Calculated properties

* Al2 Cu1 (space group P4/mmm, no. 123), at 9 GPa: SevenNet-0 (machine-learned potential) volume per atom 15.0 Å^3/atom; vs experiment: Al2 Cu1 (I4/mcm) at ambient pressure: volume 14.96 Å³/atom (diffraction)
* As1 Ga1 In1 P1 (space group Pmm2, no. 25), +1% biaxial strain in the (100) plane, other dimensions held: PET-MAD-S 1.6+D3(BJ) (machine-learned potential) lowest ω_opt(Γ) (< 0 if imaginary) 75.57 cm-1
* C1 O8 Si2 Sn1 (space group C2, no. 5), +3% biaxial strain in the (010) plane, other dimensions held: GGA-PBE (remark: doubtful) direction-averaged hole mass mh (harmonic mean) 3.889 m_0
* HfCu (space group Pm-3m): AM05 E_f -0.08 eV per atom
* Na6 O1 S5 (space group P3, no. 143), +2% uniaxial strain along [1-100], other dimensions held: PW91 calculated direct band gap 1.240 eV
* 4H-Au (space group P63/mmc, no. 194): TPSS (remark: doubtful) ⟨vF⟩ 13.22 10⁵ m/s
* Cd2 S1 Se2 Zn1 (space group I-4m2, no. 119): Stillinger-Weber (force field) elastic tensor component C44 34.86 GPa, polycrystalline Poisson's ratio ν (Hill average) 0.267, longitudinal wave velocity of the polycrystalline aggregate 4.423 km/s, polycrystalline transverse sound velocity 2.492 km/s, θD from the mean sound velocity 282.2 K
* Cd4HgS2Te3 (space group Cm), +2% biaxial strain in the (100) plane, other dimensions held: MACE-MPA-0 (machine-learned potential) E_strain 6.766 meV/atom, avg. in-plane stress (+ = tension) 1.601 GPa
* TiTa2Nb2N5 (space group I4/mmm): PET-OMAD-S (machine-learned potential) elastic tensor component C44 99.44 GPa
* N2 Ta1 V1 (space group P-6m2, no. 187), at 6 GPa: r²SCAN electronic density of states near the Fermi level (within about 0.2 eV) 0.060 states/eV per atom
* Al2 As1 P1 (space group Pmn21, no. 31): GGA-PBEsol lowest ω_opt(Γ) (< 0 if imaginary) 86.65 cm-1
* rock-salt HfN (space group Fm-3m, no. 225), +3.6% biaxial strain in the (111) plane, other dimensions held: GGA-PBE electronic density of states near the Fermi level (within about 0.2 eV) 0.324 states/eV per atom, ⟨vF⟩ 10.22 10⁵ m/s, avg. in-plane stress (+ = tension) 18.86 GPa
* Mo5B2Si (space group I4/mcm): vdW-DF (remark: doubtful: it includes the strain energy of another functional's geometry) E_f -0.31 eV per atom
* B2 ScAl: optB86b-vdW electronic density of states near the Fermi level (within about 0.2 eV) 0.403 states/eV per atom, ⟨vF⟩ 4.509 10⁵ m/s
* H1 Si1 (space group P-3m1, no. 164), -2% biaxial strain in the (0001) plane: rev-vdW-DF2 volume per atom 15.8 Å^3/atom; vs experiment: unstrained H1 Si1 (P-3m1): volume 17.15 Å³/atom (diffraction)
* face-centered cubic Sc: GGA-PBEsol polycrystalline transverse sound velocity 2.808 km/s, θD from the mean sound velocity 325.7 K; vs experiment: Sc (P63/mmc): transverse speed of sound 3.07 km/s (polycrystal, transducer transit time); Sc (hex, P63/mmc): Debye temperature 359 K (low-temperature value)